Formula & Space group & System & Method & Remark & net magnetization [Bohr magnetons per atom] & experiment \\
\hline
NiPt2Rh & No. 156 & - & DFT (LDA) & - & 0.45 & - \\
calcite-type BO3V & - & biaxial ε_∥ = -1%, (0001) plane & SCAN & - & 0.40 & unstrained BO3V (R-3c): saturation moment per atom = 0.362 μB (single crystal, static magnetisation) \\
TiCrN2 & P3m1 & - & rSCAN & - & 0.58 & - \\
Ba2LaIrO6 & R-3 & +2.4% biaxial strain in the (0001) plane & PW91 & - & 0.20 & - \\
rock-salt CrN & No. 225 & - & PW91 & not the ground state & 1.33 & - \\
K4O7V2 & No. 12 & - & PBE+U & - & 0.00 & - \\
Nb2O7V & No. 8 & - & PBE+U & - & 0.10 & - \\
MoS4V & No. 164 & - & PBE+D3(BJ) & - & 0.13 & - \\
CoCu2Ni2 & No. 160 & - & DFT (r2SCAN) & - & 0.59 & - \\
As2IrCoO6 & P4mm & - & DFT (LDA) & - & 0.18 & - \\
MnS2Zn & No. 8 & biaxial ε_∥ = -0.75%, (010) plane & DFT (PBEsol) & - & 0.00 & - \\
RuCoNi & C2/m & +1.5% uniaxial strain along [010] & DFT (PBEsol) & - & 0.55 & - \\
Fe2CoPd & P4/mmm & - & DFT (LDA) & - & 1.73 & - \\
FeAsO3 & R3m & - & revPBE & not the ground state & 0.98 & - \\
NbO6Sr2V & No. 123 & (001) biaxial strain, ε_∥ = -2.25%, ε_⊥ = 0 & DFT (PBE) & - & 0.16 & - \\
cubic F6MnRb2 & - & - & DFT (PBE) & - & 0.33 & - \\
CoFe & No. 221 & -2% uniaxial strain parallel to [111] & DFT (LDA) & - & 2.14 & unstrained CoFe (Pm-3m): saturation moment per atom = 2.4 μB (nearly complete atomic order) \\
C4Co9In3Li2 & No. 191 & - & DFT (PBE) & - & 0.06 & - \\
O7Sr4V2 & No. 64 & - & PBE+U & - & 0.00 & - \\
Fe3Ir & No. 65 & at a pressure of 4 GPa & DFT (r2SCAN) & - & 2.32 & - \\
Al2Ni & No. 225 & fixed Al2Cu cell & WC & - & 0.00 & - \\
O6Sr2VZr & No. 123 & biaxial ε_∥ = +4.5%, (001) plane & DFT (PBE) & - & 0.10 & - \\
Sr2IrPdO6 & I4/m & - & DFT (LDA) & - & 0.20 & - \\
Fe2Ni3Pt3 & No. 25 & biaxial ε_∥ = +0.8%, (001) plane & SCAN & - & 1.28 & - \\